DFT results

Formula & Symmetry & System & Method & Mean atomic volume [A^3/atom] & experiment \\
\hline
C14H14N4O4 & P-1 & +3% biaxial strain in the (100) plane & rVV10 & 9.4 & unstrained C14H14N4O4 (P-1): volume 9.93 Å³/atom (298 K, diffraction) \\
YSc$_{4}$Pt$_{5}$ intermetallic & P4/mmm & - & DFT (PBEsol) & 18.0 & - \\
nickel cadmium arsenide Ni$_{5}$CdAs & P4/mmm & - & DFT (PBEsol) & 12.6 & - \\
SnAu$_{2}$InBi intermetallic & P3m1 & - & HSE06 hybrid DFT & 28.2 & - \\
Zn$_{4}$Hg$_{2}$S$_{5}$Se & P3m1 & - & DFT (PBEsol) & 21.7 & - \\
ScTiPd$_{6}$ intermetallic & P4/mmm & -2% (001) biaxial strain & PET-OMat-S (machine-learned potential) & 15.3 & - \\
gallium titanium tin nitride Ga$_{3}$TiSn$_{2}$N$_{2}$ & P3m1 & - & DFT (PBEsol) & 19.2 & - \\
MnAu$_{7}$ intermetallic & I4/mmm & - & SevenNet-l3i5 (machine-learned potential) & 17.5 & - \\
ordered In$_{0.5}$Al$_{0.5}$P & P3m1 & - & DFT (PBEsol) & 22.8 & - \\
In2BiSe & P4/mmm & - & GAM & 32.2 & - \\
K2NiF4-type calcium orthogermanate & I4/mmm & -0.75% (100) biaxial strain & r2SCAN meta-GGA & 11.6 & unstrained Ca2GeO4 (Pnma): volume 14.46 Å³/atom (295 K, diffraction) \\
ordered Ti$_{0.25}$Hf$_{0.75}$S$_{1.5}$Se$_{0.5}$ & R-3m & - & r2SCAN meta-GGA & 22.9 & - \\
B$_{4}$N$_{3}$Sb & Amm2 & - & PET-OMAD-S (machine-learned potential) & 11.0 & - \\
copper germanide Cu$_{2}$Ge & P-62m & - & DFT (PBEsol) & 13.6 & - \\
Zr$_{4}$Ti$_{4}$ZnAg$_{3}$ intermetallic & I4mm & - & SOGGA & 18.2 & - \\
CdAlPS & R3m & - & r2SCAN meta-GGA & 22.5 & - \\
Pb & Im-3m & +0.5% uniaxial strain along [001] & MEAM (force field) & 27.7 & unstrained Pb (Fm-3m): volume 30.32 Å³/atom (diffraction) \\
ordered HgSn$_{0.5}$Si$_{0.5}$As$_{2}$ & I-42m & - & r2SCAN meta-GGA & 26.3 & - \\
C$_{3}$Cl$_{3}$N$_{3}$ & C2/c & P = 4 GPa & SevenNet-0+D3(BJ) (machine-learned potential) & 14.0 & C3Cl3N3 (Pmmn) at ambient pressure: volume 21.63 Å³/atom (diffraction) \\
Cd5Zn2S6Se & R3m & -3% uniaxial strain along [0001] & PET-OMAD-S (machine-learned potential) & 23.3 & - \\
cesium bismuth chloride CsBiCl$_{6}$ & R-3m & - & HSE06 hybrid DFT & 36.6 & - \\
VFePd$_{4}$ intermetallic & Cmmm & - & MACE-MPA-0 (machine-learned potential) & 14.4 & - \\
copper tin silicide Cu$_{5}$SnSi & P4/mmm & - & PET-OMat-S (machine-learned potential) & 14.3 & - \\
W3MoS7Te & P3m1 & - & r2SCAN+D3(BJ) & 18.7 & - \\